| Formula | Symmetry | Case | Functional | Result | lab value |
|---|---|---|---|---|---|
| ScYRb2S4 | P2/m | - | DD-RSH-CAM+SOC | computed Eg^dir 3.723 eV | - |
| Ti2La2O7 | C2/m | - | evGW0@r2SCAN | computed Eg^dir 6.471 eV | Ti2La2O7 (P21): optical gap 4.05 eV (from a Tauc plot, at an unstated temperature, by diffuse reflectance, on a powder) |
| B3As2Sb | P3m1 | -1.5% biaxial strain in the (10-10) plane | GW (G₀W₀@r2SCAN) | computed Eg^dir 2.278 eV | - |
| CaAg2S2 | P-3m1 | - | PBE0+SOC | computed Eg^dir 2.620 eV | - |
| Al2CuAsS2 | I-4m2 | - | DD-r2SCANH | computed Eg^dir 2.340 eV | - |
| AgInSSe | R-3m | - | hybrid DFT (HSE06) | computed Eg^dir 0.838 eV; hole effective mass (harmonic mean over directions) 0.545 m0 | - |
| zinc-blende ZnTe | - | +1% uniaxial strain along [111] | rMS-RPBEl | computed Eg^dir 1.289 eV | unstrained ZnTe (F-43m): band gap 2.26 eV (bulk) |
| Cd3Mg2SeTe4 | I-4m2 | - | M06-SX | computed Eg^dir 2.000 eV | - |
| BeMg3N2O | P4/mmm | - | hybrid DFT (HSE06) | computed Eg^dir 2.554 eV | - |
| CaZn4O5 | I4/mmm | - | OFR2 | computed Eg^dir 1.625 eV | - |
| MoWSnS6 | Cm | +2% uniaxial strain along [010] | r2SCAN+D3(BJ) | computed Eg^dir 0.613 eV | - |
| AlGaIn2Se4 | C2 | +4.5% biaxial strain in the (001) plane, other dimensions held | HISS | computed Eg^dir 2.704 eV | - |
| AlBN2 | Pc | +1% uniaxial strain along [001] | hybrid DFT (HSE06) | computed Eg^dir 4.452 eV | - |
| ordered WSe1.5Te0.5 | P3m1 | -1.5% biaxial strain in the (0001) plane | M06-SX | computed Eg^dir 1.862 eV | - |
| Be2Ge2P3As | C2 | - | hybrid DFT (HSE06) | computed Eg^dir 1.795 eV; hole effective mass (harmonic mean over directions) 0.245 m0 | - |
| GaGeO3 | P-31m | - | DFT (LDA) | computed Eg^dir 2.357 eV | - |
| Al5As3Sb2 | Imm2 | on the lattice of Ga5As3Sb2 | hybrid DFT (HSE06) | computed Eg^dir 1.364 eV | - |
| ordered Mg0.5Hg0.5S | Pmc21 | - | hybrid DFT (HSE06) | computed Eg^dir 2.105 eV | - |
| NaLi2BiBr6 | R3 | - | DD-RSH-CAM | computed Eg^dir 5.461 eV | - |
| Ga2AlB2N5 | Imm2 | - | hybrid DFT (HSE06) | computed Eg^dir 4.203 eV | - |
| Al3GaBAs5 | R3m | -0.75% biaxial strain in the (0001) plane | hybrid DFT (HSE06) | computed Eg^dir 1.026 eV; strain energy Es 1.314 meV atom⁻¹; mean biaxial stress (tension positive) -1.342 GPa | - |
| Al2RuHf | F-43m | - | HSEsol | computed Eg^dir 0.450 eV | - |
| ordered AlAs0.25Sb0.75 | Amm2 | - | hybrid DFT (HSE06) | computed Eg^dir 1.151 eV | - |
| Be3Zn3S5Se | P3m1 | +1% biaxial strain in the (0001) plane | DFT-PBEsol | computed Eg^dir 2.270 eV | - |
| CaLi2Cl2Br2 | Cmmm | - | hybrid DFT (HSE06) | computed Eg^dir 6.004 eV; hole effective mass (harmonic mean over directions) 0.940 m0 | - |
| AlYBa2O5 | Imma | on the lattice of Ba2InAlO5 | SCAN0 | computed Eg^dir 5.594 eV | - |
| Cu2BeSiS4 | I-42m | - | hybrid DFT (HSE06) | computed Eg^dir 2.862 eV | - |
| AlB3N4 | P-4m2 | +3% uniaxial strain along [110] | hybrid DFT (HSE06) | computed Eg^dir 4.698 eV | - |
| ordered Mg0.5Cd0.5S | P3m1 | - | r2SCANh | computed Eg^dir 3.082 eV | - |
| MgLiP | R-3m | - | r2SCANh | computed Eg^dir 2.951 eV | - |
| GaIn5P4Sb2 | C222 | - | hybrid DFT (HSE06) | computed Eg^dir 0.679 eV | - |
| ordered Hf0.75Zr0.25S2 | P-3m1 | - | DD-PBE0 | computed Eg^dir 1.864 eV | - |